Calculated properties

Formula & Space group & Case & Theory & Work function [eV] & measured \\
\hline
VCr2C2(130) slab & Cmcm & no spin & r²SCAN+rVV10 & 4.50 & - \\
Th2NiP2(10-12) slab & P63/mmc & no spin & DFT (r2SCAN) & 2.88 & - \\
Y3ZnC3(110) slab & P4/mmm & - & r²SCAN+D4 & 3.71 & - \\
TaNb2C3(105) slab & Immm & - & DFT (r2SCAN) & 3.67 & - \\
ZrHg & P4/mmm & (110) surface & r²SCAN+rVV10 & 3.96 & - \\
Ti9O2N4(11-23) slab & P-3c1 & - & DFT (r2SCAN) & 3.95 & - \\
Y3HfGa12(112) slab & P4/mmm & - & DFT (r2SCAN) & 3.84 & - \\
BaPdTl(100) slab & Pbcm & - & DFT (r2SCAN) & 1.92 & - \\
A15 V3Si & Pm-3n & (210) surface & DFT (r2SCAN) & 4.35 & V3Si (A15 (beta-tungsten structure), Pm-3n): work function 4.4 eV ((001) face, previous measurement quoted) \\
α-Hf(11-20) slab & - & - & DFT (r2SCAN) & 3.11 & Hf (P63/mmc): work function 3.9 eV (commercially pure, 0.2-3% Zr) \\
La2Sn5(131) slab & Cmmm & - & DFT (r2SCAN) & 3.66 & - \\
Th3RuTe2(131) slab & C2/m & - & DFT (r2SCAN) & 3.33 & - \\
L12 MgAg3(110) slab & - & - & DFT (r2SCAN) & 4.08 & - \\
Hf2CoIn(110) slab & Fm-3m & - & r²SCAN+rVV10 & 4.36 & - \\
Sc6Pt5(123) slab & Immm & - & r²SCAN+rVV10 & 3.68 & - \\
ThRu2B2 & Fddd & (101) surface & DFT (r2SCAN) & 4.00 & - \\
Ti2V3C4(201) slab & C2/m & - & DFT (r2SCAN) & 3.50 & - \\
HfZr2O(011) slab & C2/c & - & DFT (r2SCAN) & 3.28 & - \\
Ta3Sb(221) slab & Pm-3n & - & r²SCAN+rVV10 & 3.97 & - \\
CdSn2Te3(01-12) slab & P-3m1 & - & r²SCAN+rVV10 & 4.39 & - \\
VIr2Al8 & Immm & (121) surface & DFT (r2SCAN) & 4.00 & - \\
La3Ru8B6(011) slab & Fmmm & - & DFT (r2SCAN) & 3.51 & - \\
Fe4RhGa2 & R-3m & (0001) surface & DFT (r2SCAN) & 4.61 & - \\
TiAsTe & Immm & (010) surface & DFT (PBEsol) & 4.89 & - \\
Au8Zn2Sb(51-1) slab & C2/m & - & DFT (r2SCAN) & 4.97 & - \\
Pd3Ag & I4/mmm & (114) surface & DFT (r2SCAN) & 5.04 & - \\
NbTe5 & Cmcm & (041) surface & r²SCAN+rVV10 & 4.44 & - \\
La5AgTe4(101) slab & C2/m & - & DFT (r2SCAN) & 2.94 & - \\
antiperovskite Ba3SnO & Pm-3m & (210) surface & r²SCAN+rVV10 & 2.41 & - \\
Ni3Sn & P63/mmc & (11-20) surface, no spin & DFT (r2SCAN) & 4.27 & - \\
SrGaSn(0001) slab & P63/mmc & - & DFT (PBEsol) & 2.05 & - \\
HfBe2(11-22) slab & P6/mmm & - & DFT (r2SCAN) & 3.95 & - \\